DFT results

With SevenNet-l3i5 (machine-learned potential), we obtain for monoclinic NaY2AgSe4 (P2/m) (-2% uniaxial strain parallel to [010]) a cell volume per atom of 25 Å3/atom.

With DFT-HSE06, we obtain for tetragonal LiAgGa2Se4 (I-4) a cell volume per atom of 24 Å3/atom.

Calculations on monoclinic Sn2GeSi (C2) with DFT-r2SCAN yield a cell volume per atom of 28 Å3/atom.

Calculations on 2H-CuAlO2 (P63/mmc) (-1% biaxial strain in the (11-20) plane) with DFT-PBEsol yield a cell volume per atom of 10 Å3/atom. Experiment gives unstrained CuAlO2 (P63/mmc) a volume of 9.99 Å³/atom (diffraction).

Calculations on Zr2N2Se (P63/mmc) (-0.5% biaxial strain in the (0001) plane) with HISS yield a cell volume per atom of 15 Å3/atom.

Calculations on monoclinic Bi4S5Te (C2/m) with TM yield a cell volume per atom of 29 Å3/atom.

With DFT-PBEsol, we obtain for orthorhombic La2RhNi2 (Immm) a cell volume per atom of 19 Å3/atom.

With WC, we obtain for tetragonal MgAu2S4 (I4_1/a) a cell volume per atom of 19 Å3/atom.

Calculations on hexagonal NaLuO2 (P6_3/mmc) with DFT-PBEsol yield a cell volume per atom of 13 Å3/atom.

With DFT-PBEsol, we obtain for anatase TiO2 a cell volume per atom of 11 Å3/atom. As measured, it has a volume of 11.17 Å³/atom (diffraction).

With DFT-HSE06, we obtain for tetragonal PdCu2Ga (P4/mmm) a cell volume per atom of 13 Å3/atom.

Calculations on orthorhombic RuB2 (Pmmn) with PET-OMat-S (machine-learned potential) yield a cell volume per atom of 9 Å3/atom. In the lab, it shows a volume of 8.97 Å³/atom (diffraction).

With MACE-MPA-0 (machine-learned potential), we obtain for hexagonal MoGe2 (P6_222) a cell volume per atom of 15 Å3/atom. In experiments on MoGe2 (Pnma), the volume is 15.65 Å³/atom (diffraction).

Calculations on trigonal LaTaNi2Ge2 (P-3m1) with HSEsol+SOC yield a cell volume per atom of 17 Å3/atom.

Calculations on monoclinic Ga2AlB3N2P4 (Cm) with PET-MAD-S 1.6 (machine-learned potential) yield a cell volume per atom of 13 Å3/atom.

With MACE-MPA-0 (machine-learned potential), we obtain for rhombohedral MgLa2TiO6 (R-3) a cell volume per atom of 12 Å3/atom. Experimentally, MgLa2TiO6 (P21/c) has a volume of 12.10 Å³/atom (diffraction).

Calculations on CuAu-I GaAlAs2 with GFN1-xTB (tight binding) yield a cell volume per atom of 23 Å3/atom.

Calculations on tetragonal Ga4NP2As (P-4m2) with DFT-r2SCAN yield a cell volume per atom of 18 Å3/atom.

Calculations on chalcopyrite CdSnP2 with DFT-r2SCAN yield a cell volume per atom of 26 Å3/atom.

With PET-OMAD-S (machine-learned potential), we obtain for Ta2Co (I4/mcm) (-3% biaxial strain in the (001) plane) a cell volume per atom of 15 Å3/atom. Experimentally, unstrained Ta2Co (I4/mcm) has a volume of 15.49 Å³/atom (diffraction).

Calculations on CdCo2O3 (P3m1) with DFT-PBEsol (remark: not the ground state) yield a cell volume per atom of 12 Å3/atom.

Calculations on tetragonal YFeB (P4/nmm) with DFT-HSE06 (remark: doubtful: the cell isn't fully relaxed) yield a cell volume per atom of 16 Å3/atom.

Calculations on Mg4HgSe2Te3 (Imm2) with AM05 yield a cell volume per atom of 31 Å3/atom.

With DFT-PBEsol, we obtain for Ag2ZrCl6 (R-3) a cell volume per atom of 25 Å3/atom.